Calculated properties

B19 WIr (Pmma); PBEsol; volume 14.7 Å³ per atom [experiment: volume = 14.78 Å³/atom (diffraction)]
Hg2CdTe2S (Cmc21, #36); SCAN; volume 31.1 Å³ per atom
(NH4)2NaInF6 (Fm-3m); r2SCAN+rVV10; volume 8.6 Å³ per atom
tetragonal VIr, ISPIN = 1; r²SCAN; volume 13.6 Å³ per atom [experiment: VIr (P4/mmm): volume = 13.79 Å³/atom (diffraction)]
WCo (P63/mmc, #194); PBEsol; volume 12.7 Å³ per atom
chalcopyrite LGSe; r2SCAN+rVV10; volume 23.0 Å³ per atom [experiment: LiGaSe2 (Pna21): volume = 22.98 Å³/atom (diffraction)]
Cu3MgNi4V16O48 (C2, #5); HSE06; volume 13.2 Å³ per atom
Cu6Al5 (Cmmm, #65); r²SCAN; volume 13.4 Å³ per atom
LiFeCl4 (P21/c, #14); r2SCAN+U+rVV10; volume 23.4 Å³ per atom
HfAsSe (Immm, #71); r2SCAN+rVV10; volume 19.9 Å³ per atom
face-centered cubic palladium, ISPIN = 1; r2SCAN+rVV10; volume 14.7 Å³ per atom [experiment: Pd (Fm-3m): volume = 14.75 Å³/atom (diffraction)]
AgAl5Te8 (P-42m, #111); r2SCAN+rVV10; volume 31.2 Å³ per atom
Ag7Al3 (C2/m, #12); r²SCAN; volume 16.5 Å³ per atom
Cu2SiTe2Se (Cmc21); r²SCAN; volume 24.1 Å³ per atom
LuCo3CuB (P6/mmm, #191); r²SCAN; volume 12.1 Å³ per atom
Bi2ZnO4 (P4/ncc); r²SCAN; volume 15.6 Å³ per atom
Li4Mn3V3Sb2O16 (P1, #1); r2SCAN+U; volume 10.5 Å³ per atom
Al8Ge (I4/mmm); revTPSS; volume 16.2 Å³ per atom
ZnTe (F-43m), no spin; r2SCAN+rVV10; volume 28.1 Å³ per atom [experiment: ZnTe (F-43m): volume = 28.08 Å³/atom (diffraction)]
MnRu4Ga3 (I4/mmm, #139); OFR2; volume 13.2 Å³ per atom
AgSbS (Pnma, #62); r²SCAN; volume 27.1 Å³ per atom
Na3AlAs2 (Ibam); r2SCAN+rVV10; volume 23.6 Å³ per atom
CaZrGeO5 (P-1, #2); HSEsol; volume 13.0 Å³ per atom
Ho2CoGa8 (P4/mmm, #123); r²SCAN; volume 17.4 Å³ per atom